{"formula": "CrAu4", "sg": "No. 87", "case": "spins up-up-down", "xc": "HISS", "near-Fermi-level density of states (DOS, window half-width ≈ 0.4 eV) [states/eV per atom]": 0.247, "degree of spin polarisation around EF [%]": -1.70, "maximum atom-resolved spin moment [Bohr magnetons]": 4.166, "energy relative to the ferromagnetically initialized state [meV per Cr atom]": -32.74, "expt.": "CrAu4 (Au4X structure, I4/m): ordered moment = 3.2 μB (for Cr, literature magnetic measurement)"}
{"formula": "MgRh2S4", "sg": "No. 227", "xc": "GW (G0W0@HSE06)", "calculated lowest direct band-gap energy E_dir [eV]": 2.116}
{"formula": "Ta3MnFe2", "sg": "P4/mmm", "xc": "PBEsol", "C33 [GPa]": 364.1, "C44 [GPa]": 78.09, "VRH Poisson's ratio": 0.341, "longitudinal wave speed cL in a polycrystal [km s⁻¹]": 5.081, "polycrystalline transverse sound velocity [km s⁻¹]": 2.493, "Debye characteristic temperature from elastic data [K]": 346.3}
{"formula": "Au2CuIn", "sg": "No. 225", "xc": "r2SCAN-L", "remark": "doubtful: it includes the strain energy of another functional's geometry", "energy relative to the Pmmn phase [meV/atom]": 22.90}
{"formula": "Li7TaO6", "sg": "R3", "case": "+0.75% shear strain between [0001] and [11-20]", "xc": "r2SCAN", "median optical transition energy [eV]": 9.727, "total energy per atom referenced to zero strain [meV/atom]": 0.154, "σ_shear [GPa]": 0.601}
{"formula": "CsSmO2", "sg": "No. 166", "xc": "MACE-MPA-0 (machine-learned potential)", "volume per atom [Å^3/atom]": 20.1, "expt.": "CsSmO2 (P63/mmc): volume = 19.49 Å³/atom (diffraction)"}
{"formula": "PbCd4Se5", "sg": "No. 44", "case": "-4.5% uniaxial strain along [001], other dimensions held", "xc": "PBEsol", "total energy per atom referenced to zero strain [meV/atom]": 11.03, "σ (uniaxial, tension positive) [GPa]": -2.417}
{"formula": "ZnHgSSe", "sg": "No. 156", "case": "-4.5% biaxial strain in the (10-10) plane, other dimensions held", "xc": "HSE06", "calculated lowest direct band-gap energy E_dir [eV]": 1.434, "hole effective mass mh* harmonically averaged over directions [m_e]": 0.314, "total energy per atom referenced to zero strain [meV/atom]": 49.34, "average of the two in-plane principal stresses (tension taken as positive) [GPa]": -7.572}
{"formula": "C8H6O2", "sg": "No. 14", "xc": "TASK", "remark": "doubtful", "electron effective mass m* [m_e]": 5.80}
{"formula": "ScBiO4", "sg": "No. 65", "case": "-0.5% biaxial strain in the (010) plane", "xc": "r2SCAN", "E_onset (α = 10 μm⁻¹) [eV]": 2.687, "reflectivity at 589 nm [%]": 18.88, "optical constant n at 589 nm": 2.503, "k (589 nm)": 0.265, "optical constant n at 193 nm": 2.727, "k (193 nm)": 1.365}
{"formula": "Cd3PtGa3Ge2", "sg": "No. 189", "case": "at 3 GPa", "xc": "LAK", "remark": "doubtful", "near-Fermi-level density of states (DOS, window half-width ≈ 0.2 eV) [states/eV per atom]": 0.349}
{"formula": "CeFe2Mg3", "sg": "No. 191", "xc": "r2SCAN", "remark": "doubtful", "volume per atom [Å^3/atom]": 20.8}
{"formula": "ZrCoGa2", "sg": "No. 63", "xc": "r2SCAN", "volume per atom [Å^3/atom]": 15.2}
{"formula": "La4GeAsSe2", "sg": "P2/m", "xc": "HSE06", "near-Fermi-level density of states (DOS, window half-width ≈ 0.2 eV) [states/eV per atom]": 0.214}
{"formula": "Mn2B", "sg": "No. 70", "case": "+1.2% shear strain between [001] and [100]", "xc": "PBEsol", "near-Fermi-level density of states (DOS, window half-width ≈ 0.4 eV) [states/eV per atom]": 0.973, "total energy per atom referenced to zero strain [meV/atom]": 0.669, "σ_shear [GPa]": 2.096}
{"formula": "MgScAlTe4", "sg": "No. 82", "xc": "HSE06", "calculated Eg [eV]": 2.16}
{"formula": "MnTiCl6", "sg": "No. 148", "xc": "LDA", "calculated Eg [eV]": 0.99}
{"formula": "NbAuAl", "sg": "No. 194", "xc": "SCAN", "near-Fermi-level density of states (DOS, window half-width ≈ 0.2 eV) [states/eV per atom]": 0.587}
{"formula": "Y3Ir2AgIn3", "sg": "P-62m", "case": "at 2 GPa", "xc": "HSE06", "calculated Eg [eV]": 0.00}
{"formula": "Ta7Fe", "sg": "No. 229", "xc": "r2SCAN", "near-Fermi-level density of states (DOS, window half-width ≈ 0.2 eV) [states/eV per atom]": 1.118}
{"formula": "Au3Ni4", "sg": "No. 12", "case": "on the lattice of Rh3Ni4", "xc": "LDA", "calculated Eg [eV]": 0.00}
{"formula": "Y3LuC3", "sg": "Cc", "xc": "SevenNet-l3i5 (machine-learned potential)", "K0 [GPa]": 104}
{"formula": "PtCoNi", "sg": "No. 156", "xc": "N12", "calculated Eg [eV]": 0.00}
{"formula": "CaF2", "sg": "No. 194", "case": "at 8 GPa", "xc": "WC", "calculated lowest direct band-gap energy E_dir [eV]": 6.267, "expt.": "CaF2 (fluorite, Fm-3m) at ambient pressure: smallest direct gap = 11.7 eV (single crystal, Γ15-Γ1 interband transition, above exciton peak, reflection spectra)"}
{"formula": "ordered CdS0.5Se0.5", "sg": "No. 123", "xc": "PET-OMAD-S (machine-learned potential)", "volume per atom [Å^3/atom]": 21.1}
{"formula": "Ni2Ag3", "sg": "No. 139", "xc": "MVS", "net spin moment [Bohr magnetons per atom]": 0.26}
{"formula": "SiSn", "sg": "P63mc", "xc": "PBEsol", "volume per atom [Å^3/atom]": 26.9}
{"formula": "MoRu12", "sg": "No. 204", "case": "-0.75% biaxial strain in the (001) plane", "xc": "r2SCAN", "crystallographic density Dx [g/cm³]": 11.87, "mean nearest-neighbour distance [Å]": 2.579, "smallest first-neighbour distance of molybdenum [Å]": 2.638, "longest Mo–X distance (X = first-shell neighbor) [Å]": 2.667, "ε⊥ (normal to the (001) plane) [%]": 0.626}
{"formula": "C22H12Se4", "sg": "No. 2", "xc": "DD-RSH-CAM", "calculated Eg [eV]": 2.98}
{"formula": "InFeGaF6", "sg": "No. 5", "case": "spins 90° spiral", "xc": "HISS", "net spin moment [Bohr magnetons per atom]": 0.00}
{"formula": "Co2ZrSi2", "sg": "No. 139", "case": "-3% uniaxial strain along [100]", "xc": "r2SCAN", "near-Fermi-level density of states (DOS, window half-width ≈ 0.2 eV) [states/eV per atom]": 0.419, "total energy per atom referenced to zero strain [meV/atom]": 10.54, "σ (uniaxial, tension positive) [GPa]": -8.443}
{"formula": "ordered GaTe0.5Se0.5", "sg": "No. 187", "case": "P-6m2 order with 0% unlike pairs", "xc": "evGW@r2SCAN", "calculated Eg [eV]": 1.54, "expt.": "GaTe0.5Se0.5 (alloy, monoclinic, C2/m): band gap = 1.8 eV (nanostructure, photoluminescence)"}